{"compound": "NaBiNb2O7", "space_group": "P212121", "method": "HSE06 hybrid DFT", "V/N [Å3/atom]": 14.6}
{"compound": "Na2Al2SeS3", "space_group": "Fmm2", "method": "r2SCAN meta-GGA", "V/N [Å3/atom]": 20.8}
{"compound": "PbSc2Zr2O6", "space_group": "I4/mmm", "method": "r2SCAN meta-GGA", "V/N [Å3/atom]": 13.9}
{"compound": "Li2PtSn", "space_group": "P42/mmc", "method": "r2SCAN meta-GGA", "V/N [Å3/atom]": 15.8}
{"compound": "KGeBrF2", "space_group": "Pnma", "method": "r2SCAN+rVV10", "V/N [Å3/atom]": 24.3}
{"compound": "Cs3AgO2", "space_group": "P42/mnm", "method": "r2SCAN meta-GGA", "V/N [Å3/atom]": 29.1}
{"compound": "sodium orthotantalate (Na3TaO4)", "space_group": "P2/c", "method": "r2SCAN meta-GGA", "V/N [Å3/atom]": 12.0}
{"compound": "LaRhCd", "space_group": "P-62m", "method": "r2SCAN meta-GGA", "V/N [Å3/atom]": 22.9}
{"compound": "Pb2CoTaO6", "space_group": "C2/m", "method": "r2SCAN+U", "V/N [Å3/atom]": 12.7}
{"compound": "AgScSe2", "space_group": "P-3m1", "method": "r2SCAN+rVV10", "V/N [Å3/atom]": 21.4}
{"compound": "ZrRh", "space_group": "Pm-3m", "method": "r2SCAN meta-GGA", "V/N [Å3/atom]": 17.7, "experiment": "volume = 17.24 Å³/atom (diffraction)"}
{"compound": "KCuS", "space_group": "P4/nmm", "method": "r2SCAN+rVV10", "V/N [Å3/atom]": 19.8}
{"compound": "Fe3AgN", "space_group": "Pm-3m", "method": "r2SCAN meta-GGA", "V/N [Å3/atom]": 11.7}
{"compound": "AgTeO2(NO3)", "space_group": "Pbcn", "method": "r2SCAN+rVV10", "V/N [Å3/atom]": 12.7, "experiment": "volume = 13.16 Å³/atom (diffraction)"}
{"compound": "ZrTiNi2H6", "space_group": "Amm2", "method": "r2SCAN+rVV10", "V/N [Å3/atom]": 7.3}
{"compound": "technetium (Tc)", "space_group": "P63/mmc", "system": "nonmagnetic calculation", "method": "r2SCAN meta-GGA", "V/N [Å3/atom]": 14.2}